| Crystal | Symmetry | Method | Atomic volume [A^3/atom] | experiment |
|---|---|---|---|---|
| Rh₂Ni₂GeSi | Pmc2₁ | r2SCAN | 12.4 | - |
| Ga₂Ag₅Mg₅ | C2/m | r2SCAN | 18.0 | - |
| AgAsF₆ | P3̄1c | r2SCAN | 14.1 | - |
| CaBa₂B₂S₆ | C2/m | r2SCAN | 24.2 | - |
| CdBiBr | Cm | r2SCAN+rVV10 | 32.6 | - |
| Ti3PdN | Imma | r2SCAN | 13.7 | - |
| SnIn₇ | Fm3̄m | r2SCAN | 26.3 | - |
| Na2SrZnSb2 | Pmc21 | r2SCAN+rVV10 | 27.5 | - |
| VSeCl | C2/m | r2SCAN+rVV10 | 21.5 | - |
| TiLi₈O₆ | P6₃cm | r2SCAN | 9.4 | - |
| UAlRbS₄ | P1̄ | r2SCAN+rVV10 | 26.2 | - |
| MgCu₂Se₂ | R3̄m | r2SCAN | 18.0 | - |
| C₂H₁₆B₉N | P2₁ | r2SCAN+rVV10 | 8.5 | volume = 8.97 Å³/atom (293 K, diffraction) |
| Tl₁₈MgNa₁₄K₆ | Pm3̄ | r2SCAN | 30.6 | - |
| Sc₅Se₂ | C2/c | r2SCAN | 22.0 | - |
| ZnCeTlSe₃ | Cmcm | r2SCAN+rVV10 | 28.2 | - |
| FeSO4·4H2O | P21/c | r2SCAN+U+rVV10 | 8.6 | volume = 9.04 Å³/atom (diffraction) |
| In₃PdCa₃Si₂ | P6̄2m | r2SCAN | 22.6 | - |
| PuFr₂O₅ | P4/mmm | r2SCAN+rVV10 | 24.5 | - |
| Zr₇As₄ | C2/m | r2SCAN | 20.0 | - |
| MgCeCl₆ | C2/m | r2SCAN+rVV10 | 26.4 | - |
| Ag₂TmErS₄ | P2/m | r2SCAN+rVV10 | 20.6 | - |
| K₂GeSe₃ | P1̄ | r2SCAN+rVV10 | 30.7 | - |
| AuRhLa₄ | P4/mcc | r2SCAN | 29.6 | - |